Crystal  Space group  System  experiment  Method  Remark  top zone-centre optical mode [cm^-1]
Fe5W  P-62m  cell parameters taken from WNi5  -  EAM (force field)  without LO-TO splitting  307
AgCs3MoO8W  P3m1  -  -  PET-OMat-S (machine-learned potential)  without LO-TO splitting  873
P2Ru2Y  I4/mmm  -  -  MACE-MPA-0 (machine-learned potential)  without LO-TO splitting  351
SrAl4O7  C2/c  -2% uniaxial strain along [010]  -  DFT-PBEsol  without LO-TO splitting  949
Hf2MgTi  P4/mmm  -  -  HISS+SOC  without LO-TO splitting  243
MoPt2  Immm  uniaxial [010] strain of -3%  -  DFT-r2SCAN  without LO-TO splitting  187
HfZrO4 (HZO)  Pmn2_1  -  -  DFT-PBEsol  without LO-TO splitting  689
Mg2SiO4  P-3m1  +1% biaxial strain in the (0001) plane  unstrained Mg2SiO4 (Fd-3m): highest zone-centre phonon = 834 cm⁻¹ (Raman)  r2SCAN+D3(BJ)-ATM  without LO-TO splitting  986
CO3Rb  R-3c  cell parameters taken from CsCO3  -  SevenNet-l3i5 (machine-learned potential)  without LO-TO splitting  1398
GeSiTi2Zr2  P4mm  biaxial ε∥ = +1%, (001) plane  -  DFT-HSE06  without LO-TO splitting  347
BaSe3 (barium triselenide)  C2/m  -  -  DFT-PBEsol  without LO-TO splitting  170
BCNa  P6_3/mmc  -  -  DFT (LDA)  without LO-TO splitting  1093
Cd3Se7Zn4  R3m  biaxial ε∥ = -2%, (0001) plane  -  DFT-HSE06  without LO-TO splitting  245
CuInSn  P21/m  -  -  MACE-MPA-0 (machine-learned potential)  without LO-TO splitting  172
hexagonal nickel antimonide  -  -  -  DFT-r2SCAN  without LO-TO splitting  258
Be3S3Se2Zn2  R3m  -  -  DFT-r2SCAN  without LO-TO splitting  609
PtS  P42/mmc  -1% uniaxial strain along [100]  -  DFT-HSE06  without LO-TO splitting  482
Ag2CuIn  P4/mmm  -  -  DFT (LDA)  without LO-TO splitting  185
Ag3AsO4 (silver(I) arsenate)  P-43n  -  -  PET-OMAD-S (machine-learned potential)  without LO-TO splitting  730
Ba2Pd  I4/mmm  cell parameters taken from Sr2Pd  -  DFT-HSE06  without LO-TO splitting  116
Al2Si2Zr  P-3m1  -  -  PET-MAD-S 1.6 (machine-learned potential)  without LO-TO splitting  386
GePTe3  R-3  -  -  vdW-DF3-opt2  without LO-TO splitting  282
Mo3Ta2Ti  Cmm2  -  -  DFT-PBEsol  without LO-TO splitting  253
MnSi4  Im-3m  -  -  DFT-HSE06  doubtful; without LO-TO splitting  503